formula; space group; system; functional; remark; result; experiment
Ga₂Al; P4/mmm, tetragonal; -; DFT (LDA); -; density of states within about 0.4 eV of the Fermi level 0.379 states/eV per atom; -
Ca4Rh2Zn3; C2/m; (100) surface, 14.5 Å film; DFT-r2SCAN; doubtful; density of states within about 0.2 eV of the Fermi level 0.439 states/eV per atom; -
Ba2SrMgO; P4/mmm; neutral Ba-on-Mg antisite, 30-atom cell; DFT-HSE06; -; density of states within about 0.4 eV of the Fermi level 0.665 states/eV per atom; -
(100) ordered Cd₀.₈Hg₀.₂Se surface; I-4m2, tetragonal; 6.5 Å film; DFT-HSE06; -; "mean distance to the nearest neighbour 2.608 Å; distance between the film's outermost nuclei 4.726 Å; shortest distance between two atoms 2.586 Å"; -
H₂InAsO₅; P-1, triclinic; Zn_In, 1 in 4; DFT-r2SCAN; -; "net spin moment of the cell 1 μB; largest spin moment on one atom 0.454 μB"; -
Mn4Fe3RuNi4Ga4; P-43m; -; DFT-HSE06; doubtful; volume 13 Å³/atom; -
MoV₄SSe₉; R3m, rhombohedral; neutral v_Se (site 3 of 9), 45-atom cell; rVV10; -; "mean outward shift of the defect site's first shell of neighbours 0.398 Å; largest shift of a host atom 1.556 Å"; -
α-tungsten carbide; -; Cd_W, 1 in 18; vdW-DF-cx; doubtful: it includes the strain energy of another functional's geometry; substitution energy 6.1 eV; -
Bi₂Pd; Fm-3m, cubic; Sb_Bi, 1 in 16; DFT-PBEsol; -; density of states within about 0.4 eV of the Fermi level 0.377 states/eV per atom; -
NiTeO2; R-3m; F substituting for O, 1 in 16; DFT-r2SCAN; doubtful; substitution energy -1.6 eV; -
potassium lanthanum sulfide; R-3m, rhombohedral; -; GW (G0W0@r2SCAN); -; calculated band gap 3.9 eV; KLaS2 (R-3m): band gap = 3.82 eV (doped, band edge in photoluminescence excitation)
Zr₅Sb₃S; P6₃/mcm, hexagonal; -; DFT-r2SCAN; -; density of states within about 0.4 eV of the Fermi level 0.526 states/eV per atom; -